{"formula": "Al₂Ga₂NP₃", "sg": "Pm, #6", "xc": "GFN1-xTB (tight binding)", "B0 [GPa]": 74}
{"formula": "NbTaAl₂S₈", "sg": "C2, #5", "case": "biaxially strained by +1.5% in the (001) plane", "xc": "MACE-MPA-0 (machine-learned potential)", "volume per atom [Å³ per atom]": 28.4}
{"formula": "Ge₃Si", "sg": "P3m1, #156", "case": "biaxially strained by +1.5% in the (0001) plane", "xc": "r2SCAN", "volume per atom [Å³ per atom]": 22.6}
{"formula": "Al₂Zr₈C₃N₃", "sg": "P3̄m1, #164", "xc": "MACE-MPA-0 (machine-learned potential)", "softest optical mode frequency at q = 0 (negative if unstable) [cm-1]": 44.30}
{"formula": "Cu₄CdZnSi₂Se₈", "sg": "Pm, #6", "xc": "PBEsol", "density [g/cm³]": 5.434, "mean nearest-neighbour distance [Å]": 2.352, "cell length a [Å]": 6.469, "lattice parameter b [Å]": 7.845, "length of lattice vector c [Å]": 6.745, "β angle of the conventional unit cell [°]": 90.06}
{"formula": "Sn₄Ge₇Si", "sg": "P3m1, #156", "case": "biaxially strained by +0.8% in the (0001) plane", "xc": "LDA", "remark": "doubtful", "E(ε) − E(0) [meV/atom]": 1.274}
{"formula": "scandium aluminate", "sg": "R3c, #161", "case": "uniaxial strain ∥ [0001]: -1.2%", "xc": "rigid-ion Morse (force field)", "volume per atom [Å³ per atom]": 10.0, "lab value": "unstrained ScAlO3 (Pnma): volume 9.30 Å³/atom (diffraction)"}
{"formula": "WMo3S6Se2", "sg": "Cm", "xc": "PBE", "remark": "doubtful", "average electron effective mass [m_e]": 0.60}
{"formula": "CsCl-type cesium hydride", "sg": "Pm3̄m, #221", "case": "+2.25% [110]/[001] shear strain", "xc": "PBE", "mean nearest-neighbour distance [Å]": 3.306, "shortest Cs–X distance (X in the first shell) [Å]": 3.306, "longest Cs–neighbour distance in the first coordination sphere [Å]": 3.377}
{"formula": "GaIn₃As₄", "sg": "P4̄3m, #215", "xc": "r2SCAN+rVV10", "remark": "doubtful: it includes the strain energy of another functional's geometry", "ΔHf [eV/atom]": -0.35}
{"formula": "manganese diboride", "sg": "P6/mmm, #191", "xc": "LDA", "remark": "not the ground state", "magnetic moment [μB per atom]": 0.58, "lab value": "saturation moment per atom 0.0833 μB (AlB2 type, bulk magnetic measurements)"}
{"formula": "AlTlMg₂Cl₈", "sg": "Cmmm, #65", "xc": "PET-MAD-S 1.6 (machine-learned potential)", "ΔHf [eV/atom]": -1.73}